Relaxed structures from a DFT study of 2H-MoS2 (P63/mmc) with Sb on 1% of the S sites (3.7×10²⁰ cm⁻³); bulk layered crystal, periodic array of neutral dopants, at the undoped r2SCAN+rVV10 lattice

They can include metastable forms, forms that only their symmetry keeps from distorting, and reference structures, such as a clean host or a free molecule. Many lattices were held, and may come from another functional.

A doped cell (50 Mo, 99 S and 1 Sb atoms), relaxed in r2SCAN+rVV10 on the undoped crystal's lattice:
150
Lattice="0 0 -12.4361 7.933 -13.7404 0 -7.933 -13.7404 0" pbc="T T T"
S 0 -23.813 -10.904
S -1.588 -21.062 -10.894
S 1.588 -21.062 -10.894
S -3.172 -18.32 -10.887
S 0 -18.318 -10.887
S 3.172 -18.32 -10.887
S -4.755 -15.577 -10.894
S -1.584 -15.574 -10.887
S 1.584 -15.574 -10.887
S 4.755 -15.577 -10.894
S -6.344 -12.826 -10.904
S -3.167 -12.826 -10.894
S 0 -12.826 -10.887
S 3.167 -12.826 -10.894
S 6.344 -12.826 -10.904
S -4.755 -10.073 -10.897
S -1.584 -10.076 -10.888
S 1.584 -10.076 -10.888
S 4.755 -10.073 -10.897
S -3.172 -7.326 -10.888
S 0 -7.328 -10.886
S 3.172 -7.326 -10.888
S -1.588 -4.582 -10.888
S 1.588 -4.582 -10.888
S 0 -1.838 -10.897
Mo 0 -25.649 -9.348
Mo -1.589 -22.898 -9.344
Mo 1.589 -22.898 -9.344
Mo -3.173 -20.152 -9.331
Mo 0 -20.152 -9.333
Mo 3.173 -20.152 -9.331
Mo -4.759 -17.405 -9.331
Mo -1.586 -17.404 -9.328
Mo 1.586 -17.404 -9.328
Mo 4.759 -17.405 -9.331
Mo -6.346 -14.66 -9.344
Mo -3.173 -14.657 -9.333
Mo 0 -14.657 -9.328
Mo 3.173 -14.657 -9.333
Mo 6.346 -14.66 -9.344
Mo -4.756 -11.907 -9.344
Mo -1.586 -11.909 -9.331
Mo 1.586 -11.909 -9.331
Mo 4.756 -11.907 -9.344
Mo -3.172 -9.159 -9.333
Mo 0 -9.16 -9.329
Mo 3.172 -9.159 -9.333
Mo -1.587 -6.412 -9.329
Mo 1.587 -6.412 -9.329
Mo 0 -3.666 -9.333
S 0 -23.812 -7.796
S -1.586 -21.071 -7.778
S 1.586 -21.071 -7.778
S -3.174 -18.321 -7.771
S 0 -18.322 -7.771
S 3.174 -18.321 -7.771
S -4.762 -15.571 -7.778
S -1.588 -15.572 -7.771
S 1.588 -15.572 -7.771
S 4.762 -15.571 -7.778
S -6.342 -12.827 -7.796
S -3.176 -12.823 -7.778
S 0 -12.824 -7.771
S 3.176 -12.823 -7.778
S 6.342 -12.827 -7.796
S -4.761 -10.077 -7.781
S -1.588 -10.077 -7.773
S 1.588 -10.077 -7.773
S 4.761 -10.077 -7.781
S -3.174 -7.329 -7.773
S 0 -7.328 -7.77
S 3.174 -7.329 -7.773
S -1.586 -4.579 -7.773
S 1.586 -4.579 -7.773
S 0 -1.83 -7.781
Sb 0 -25.649 -5.067
S -1.591 -22.894 -4.652
S 1.591 -22.894 -4.652
S -3.174 -20.153 -4.659
S 0 -20.156 -4.652
S 3.174 -20.153 -4.659
S -4.761 -17.405 -4.659
S -1.587 -17.405 -4.66
S 1.587 -17.405 -4.66
S 4.761 -17.405 -4.659
S -6.343 -14.664 -4.652
S -3.176 -14.655 -4.652
S 0 -14.656 -4.66
S 3.176 -14.655 -4.652
S 6.343 -14.664 -4.652
S -4.752 -11.908 -4.652
S -1.586 -11.907 -4.659
S 1.586 -11.907 -4.659
S 4.752 -11.908 -4.652
S -3.168 -9.157 -4.661
S 0 -9.16 -4.665
S 3.168 -9.157 -4.661
S -1.586 -6.413 -4.665
S 1.586 -6.413 -4.665
S 0 -3.67 -4.661
Mo 0 -23.777 -3.083
Mo -1.594 -21.062 -3.094
Mo 1.594 -21.062 -3.094
Mo -3.175 -18.322 -3.104
Mo 0 -18.32 -3.103
Mo 3.175 -18.322 -3.104
Mo -4.757 -15.582 -3.094
Mo -1.586 -15.573 -3.103
Mo 1.586 -15.573 -3.103
Mo 4.757 -15.582 -3.094
Mo -6.312 -12.844 -3.083
Mo -3.164 -12.822 -3.094
Mo 0 -12.822 -3.104
Mo 3.164 -12.822 -3.094
Mo 6.312 -12.844 -3.083
Mo -4.748 -10.069 -3.1
Mo -1.583 -10.073 -3.105
Mo 1.583 -10.073 -3.105
Mo 4.748 -10.069 -3.1
Mo -3.169 -7.326 -3.105
Mo 0 -7.328 -3.108
Mo 3.169 -7.326 -3.105
Mo -1.586 -4.585 -3.105
Mo 1.586 -4.585 -3.105
Mo 0 -1.846 -3.1
S 0 -25.649 -1.59
S -1.608 -22.891 -1.535
S 1.608 -22.891 -1.535
S -3.181 -20.148 -1.544
S 0 -20.148 -1.542
S 3.181 -20.148 -1.544
S -4.76 -17.414 -1.544
S -1.587 -17.405 -1.548
S 1.587 -17.405 -1.548
S 4.76 -17.414 -1.544
S -6.349 -14.68 -1.535
S -3.169 -14.659 -1.542
S 0 -14.656 -1.548
S 3.169 -14.659 -1.542
S 6.349 -14.68 -1.535
S -4.741 -11.894 -1.535
S -1.579 -11.903 -1.544
S 1.579 -11.903 -1.544
S 4.741 -11.894 -1.535
S -3.164 -9.155 -1.546
S 0 -9.156 -1.549
S 3.164 -9.155 -1.546
S -1.583 -6.414 -1.549
S 1.583 -6.414 -1.549
S 0 -3.675 -1.546
